Simulation summary

As measured, HfN (Fm-3m) has a volume of 11.53 Å³/atom (diffraction). We ran DFT-r2SCAN on rock salt HfN (Fm-3m) and found that its volume is 11.6 Å³ per atom.